Computed values

We ran r²SCAN on Sn3Ni3Sr2O12 (C2) and found that its maximum magnetic moment on an individual atom is 1.63 μ_B, its spontaneous magnetization is 0.00 T and its FM stabilisation energy against the most favourable competing order is -2 meV per magnetic atom.
When MnRbF4 (P2) is calculated with PBE, the maximum magnetic moment on an individual atom is 3.23 μ_B, the spontaneous magnetization is 0.44 T and the FM stabilisation energy against the most favourable competing order is 3 meV per magnetic atom. When MnRbF4 (P21/c) is measured, the ordered moment is 2.47 μB (for Mn, low temperature, neutron diffraction).
When OsSr3O6 (P21/c) is calculated with r²SCAN, the maximum magnetic moment on an individual atom is 0.88 μ_B, the spontaneous magnetization is 0.00 T and the FM stabilisation energy against the most favourable competing order is -2 meV per magnetic atom. As measured, OsSr3O6 (cubic B-site-ordered double perovskite, Fm-3m) has a saturation moment per atom of 0.077 μB (film, 1.9 K, SQUID-VSM magnetometry).
We ran r²SCAN on CrSe2 (Pnnm) and found that its maximum magnetic moment on an individual atom is 2.63 μ_B, its spontaneous magnetization is 0.41 T, its absolute DOS spin polarization at E_F is 41 % and its FM stabilisation energy against the most favourable competing order is 51 meV per magnetic atom.
We ran r2SCAN+U on Mn3YBa4O12 (R-3m) (remark: the magnetic order is undecided) and found that its maximum magnetic moment on an individual atom is 2.54 μ_B, its spontaneous magnetization is 0.00 T, its absolute DOS spin polarization at E_F is 0.0 % and its FM stabilisation energy against the most favourable competing order is -4 meV per magnetic atom.
We ran r²SCAN on TcCu3Pb4O12 (R3) and found that its maximum magnetic moment on an individual atom is 1.44 μ_B, its spontaneous magnetization is 0.00 T, its absolute DOS spin polarization at E_F is 67 % and its FM stabilisation energy against the most favourable competing order is -54 meV per magnetic atom.
We ran r2SCAN+U on Li4FeCl6F (F-43m) and found that its maximum magnetic moment on an individual atom is 4.09 μ_B, its spontaneous magnetization is 0.00 T and its FM stabilisation energy against the most favourable competing order is -8 meV per magnetic atom.
When PdUAs (C2/m) is calculated with r²SCAN, the maximum magnetic moment on an individual atom is 2.61 μ_B and the absolute DOS spin polarization at E_F is 99 %.
We ran r2SCAN+U on TaMnO4 (P21/c) (remark: the magnetic order is undecided) and found that its maximum magnetic moment on an individual atom is 3.38 μ_B, its spontaneous magnetization is 0.69 T and its FM stabilisation energy against the most favourable competing order is 0.7 meV per magnetic atom.
We ran r²SCAN on Co4FePr (P-6m2) (remark: 4f moments left out) and found that its maximum magnetic moment on an individual atom is 2.91 μ_B, its spontaneous magnetization is 1.20 T, its absolute DOS spin polarization at E_F is 54 % and its FM stabilisation energy against the most favourable competing order is 73 meV per magnetic atom.
When CoFeCrB4 (Imm2) is calculated with PBE, the maximum magnetic moment on an individual atom is 0.89 μ_B, the spontaneous magnetization is 0.15 T, the absolute DOS spin polarization at E_F is 24 % and the FM stabilisation energy against the most favourable competing order is 3.8 meV per magnetic atom.
When Na2AgF6 (P21/c) is calculated with r2SCAN+rVV10 (remark: the magnetic order is undecided), the maximum magnetic moment on an individual atom is 0.39 μ_B, the spontaneous magnetization is 0.09 T and the FM stabilisation energy against the most favourable competing order is 0.0 meV per magnetic atom.
We ran r2SCAN+rVV10 on CoFe2Se4 (I-42m) and found that its maximum magnetic moment on an individual atom is 3.48 μ_B and its spontaneous magnetization is 0.22 T.
When Cd2Mn3O8 (R-3m) is calculated with r²SCAN (remark: the magnetic order is undecided), the maximum magnetic moment on an individual atom is 2.55 μ_B, the spontaneous magnetization is 0.00 T and the FM stabilisation energy against the most favourable competing order is 0.0 meV per magnetic atom.
We ran r²SCAN on MnCaAs (P4/nmm) and found that its maximum magnetic moment on an individual atom is 3.97 μ_B, its spontaneous magnetization is 0.74 T, its absolute DOS spin polarization at E_F is 98 % and its FM stabilisation energy against the most favourable competing order is 4 meV per magnetic atom.
We ran r²SCAN on Ca3Sr2N6 (C2/m) and found that its maximum magnetic moment on an individual atom is 0.08 μ_B, its spontaneous magnetization is 0.05 T, its absolute DOS spin polarization at E_F is 45 % and its FM stabilisation energy against the most favourable competing order is 1 meV per magnetic atom.
We ran r2SCAN+U on MnYRbF6 (F-43m) and found that its maximum magnetic moment on an individual atom is 4.28 μ_B, its spontaneous magnetization is 0.00 T and its FM stabilisation energy against the most favourable competing order is 0.0 meV per magnetic atom.
We ran r2SCAN+U on VCrLi2O4 (Imma) and found that its maximum magnetic moment on an individual atom is 2.41 μ_B, its spontaneous magnetization is 0.17 T and its FM stabilisation energy against the most favourable competing order is -54 meV per magnetic atom.
When Nb2CsCl7 (Fdd2) is calculated with r2SCAN+rVV10, the maximum magnetic moment on an individual atom is 0.70 μ_B, the spontaneous magnetization is 0.00 T and the FM stabilisation energy against the most favourable competing order is -3 meV per magnetic atom.
When CsBaNpZrO6 (P4/nmm) is calculated with r²SCAN, the maximum magnetic moment on an individual atom is 1.84 μ_B, the spontaneous magnetization is 0.00 T and the FM stabilisation energy against the most favourable competing order is -12 meV per magnetic atom.
When RuUSb (P-62m) is calculated with r2SCAN+rVV10, the maximum magnetic moment on an individual atom is 2.16 μ_B, the spontaneous magnetization is 0.42 T, the absolute DOS spin polarization at E_F is 72 % and the FM stabilisation energy against the most favourable competing order is 6 meV per magnetic atom.
We ran PBE on FeF4 (P-1) and found that its maximum magnetic moment on an individual atom is 3.73 μ_B, its spontaneous magnetization is 0.00 T and its FM stabilisation energy against the most favourable competing order is -64 meV per magnetic atom.
When monoclinic perovskite bismuth manganese trioxide (C2/c) is calculated with r²SCAN, the maximum magnetic moment on an individual atom is 3.80 μ_B, the spontaneous magnetization is 0.76 T, the absolute DOS spin polarization at E_F is 100 % and the FM stabilisation energy against the most favourable competing order is 53 meV per magnetic atom. Experimentally, it has a saturation moment per atom of 0.72 μB (monoclinic distorted perovskite, ceramic, 5 K, magnetometry). Experimentally, BiMnO3 (monoclinic perovskite, C2) has an ordered moment of 3.2 μB (for Mn, 20 K, neutron powder diffraction).
We ran r2SCAN+U on CrNa2H2F8 (C2/m) (remark: the magnetic order is undecided) and found that its maximum magnetic moment on an individual atom is 1.63 μ_B, its spontaneous magnetization is 0.17 T and its FM stabilisation energy against the most favourable competing order is 0.0 meV per magnetic atom.
We ran r²SCAN on BeCm2TiO6 (R-3) and found that its maximum magnetic moment on an individual atom is 6.41 μ_B, its spontaneous magnetization is 0.00 T and its FM stabilisation energy against the most favourable competing order is -15.5 meV per magnetic atom.
When ReF4 (rhenium(IV) fluoride) (I4/mmm) is calculated with r2SCAN+rVV10, the maximum magnetic moment on an individual atom is 1.33 μ_B, the spontaneous magnetization is 0.00 T and the FM stabilisation energy against the most favourable competing order is -179 meV per magnetic atom.
We ran r²SCAN on YNiO3 (Pnma) and found that its maximum magnetic moment on an individual atom is 0.94 μ_B, its spontaneous magnetization is 0.22 T, its absolute DOS spin polarization at E_F is 100 % and its FM stabilisation energy against the most favourable competing order is 43 meV per magnetic atom. In experiments on YNiO3 (phase not stated), the ordered moment is 0.7 μB (for Ni, Ni4+ site, contracted octahedra, neutron diffraction).
When CuMnO5P (C2/c) is calculated with r²SCAN, the maximum magnetic moment on an individual atom is 3.30 μ_B, the spontaneous magnetization is 0.40 T and the FM stabilisation energy against the most favourable competing order is -25.5 meV per magnetic atom.
We ran r²SCAN on CuO (copper monoxide) (P42/m) and found that its maximum magnetic moment on an individual atom is 0.62 μ_B and its absolute DOS spin polarization at E_F is 8 %. In experiments on CuO (C2/c), the ordered moment is 0.6 μB (for Cu, approximate).
When MoLiF4 (P21/c) is calculated with r2SCAN+U, the maximum magnetic moment on an individual atom is 1.71 μ_B, the spontaneous magnetization is 0.00 T and the FM stabilisation energy against the most favourable competing order is -1 meV per magnetic atom.
When GaMnMg (Imma) is calculated with r²SCAN, the maximum magnetic moment on an individual atom is 3.51 μ_B, the spontaneous magnetization is 0.00 T, the absolute DOS spin polarization at E_F is 0.0 % and the FM stabilisation energy against the most favourable competing order is -20 meV per magnetic atom.
We ran r²SCAN on ScNi2Be3 (P6/mmm) and found that its maximum magnetic moment on an individual atom is 0.08 μ_B, its spontaneous magnetization is 0.06 T, its absolute DOS spin polarization at E_F is 18 % and its FM stabilisation energy against the most favourable competing order is 1 meV per magnetic atom.